Crystal; Space group; Case; expt.; Method; Remark; Highest optical phonon frequency at Γ [cm^-1]
zinc germanium dinitride (ZnGeN₂); R3m, No. 160; on the lattice of ZnSiN2; unstrained ZnGeN2 (Pna21): highest zone-centre phonon 785.9 cm⁻¹ (single crystal, polarized micro-Raman); PET-MAD-S 1.6+D3(BJ) (machine-learned potential); without LO-TO splitting; 891
barium zirconium trisulfide (BaZrS₃); P6₃/mmc, No. 194; -; -; SevenNet-0 (machine-learned potential); without LO-TO splitting; 360
rock-salt lithium chloride; -; -; LiCl (Fm-3m): highest zone-centre phonon 201 cm⁻¹ (film, far-infrared transmission); LDA; without LO-TO splitting; 229
W₃MoS₁₂; P4mm, No. 99; -; -; PET-MAD-S 1.6 (machine-learned potential); without LO-TO splitting; 535
B₂AlP₂As; P3m1, No. 156; -; -; PET-MAD-S 1.6 (machine-learned potential); without LO-TO splitting; 746
Ag₂CuSn; P6̄m2, No. 187; -; -; PET-MAD-S 1.6 (machine-learned potential); without LO-TO splitting; 200
InAlO₃; R3m, No. 160; +1.6% uniaxial strain along [0001], other dimensions held; -; SevenNet-l3i5+D3(BJ) (machine-learned potential); without LO-TO splitting; 618
SiGe7; P-43m; -; -; MACE-MPA-0 (machine-learned potential); without LO-TO splitting; 341
Li3AuF4; I4/mmm; -; -; PET-MAD-S 1.6 (machine-learned potential); without LO-TO splitting; 549
rock-salt zirconium(III) nitride; Fm3̄m, No. 225; +2% biaxial strain in the (001) plane; -; LDA; without LO-TO splitting; 533
Ga₂PAs; R3m, No. 160; on the lattice of In2PAs; -; PBEsol; without LO-TO splitting; 281
Al₄In₄Sb₅As₃; P3m1, No. 156; -; -; PET-OMat-S (machine-learned potential); without LO-TO splitting; 335
ScAl3O6; R3; -; -; MACE-MPA-0 (machine-learned potential); without LO-TO splitting; 704
C; Fd-3m; -1% biaxial strain in the (111) plane; unstrained C (diamond, Fd-3m): highest zone-centre phonon 1332 cm⁻¹ (single crystal, Raman); PET-OMat-S (machine-learned potential); without LO-TO splitting; 1279
SrInBi; P63/mmc; -; -; PET-OMAD-S (machine-learned potential); without LO-TO splitting; 139
Ta₂Nb₃P₅; Immm, No. 71; -; -; MACE-MPA-0 (machine-learned potential); without LO-TO splitting; 406
HgCdSe2; P3m1; +4.5% shear strain between [1-100] and [0001]; -; Stillinger-Weber (force field); without LO-TO splitting; 250
PtAgCu2; Pmm2; -; -; PET-OMat-S (machine-learned potential); without LO-TO splitting; 220
C₃Si; P3m1, No. 156; -; -; PBEsol; without LO-TO splitting; 1107
NaMgBO₃; C2/c, No. 15; +1% uniaxial strain along [100]; -; PBE; without LO-TO splitting; 1214
Ge₂Sc₂O₅; P3̄m1, No. 164; -; -; rVV10; without LO-TO splitting; 517
SiGe; Ama2; +4.5% shear strain between [001] and [010]; Si0.5Ge0.5 (diamond-type random alloy, Fd-3m): highest zone-centre phonon 490 cm⁻¹ (film, 300 K, Raman scattering); GFN1-xTB (tight binding); without LO-TO splitting; 429
HfMoN₂; P6̄m2, No. 187; -; -; PBEsol; without LO-TO splitting; 552
rutile tin(IV) oxide; P4₂/mnm, No. 136; -; highest zone-centre phonon 782 cm⁻¹ (rutile, single crystal, B2g, Raman active); PBE; without LO-TO splitting; 707
Ni3SSe2; Cmcm; -; -; PBE; without LO-TO splitting; 351
ZnPb₃O₄; P4mm, No. 99; -; -; MACE-MPA-0+D3(BJ) (machine-learned potential); without LO-TO splitting; 479
Ba2SrTi3O9; Pmm2; -1% uniaxial strain along [010]; -; MACE-MPA-0 (machine-learned potential); without LO-TO splitting; 775
InGaAlAs₃; P3m1, No. 156; on the lattice of InGaAlP3; -; PBEsol; without LO-TO splitting; 400
Co2Ni3Si10; I4/mmm; -; -; GFN1-xTB (tight binding); without LO-TO splitting; 352
Mg₃Pt₃As₄; P4̄3m, No. 215; -; -; PET-OMat-S (machine-learned potential); without LO-TO splitting; 245
hafnium titanate (HfTiO₄); C2/m, No. 12; -; -; SevenNet-0 (machine-learned potential); without LO-TO splitting; 773
half-Heusler TaFeSb; F4̄3m, No. 216; -0.5% biaxial strain in the (001) plane; -; PBEsol; without LO-TO splitting; 282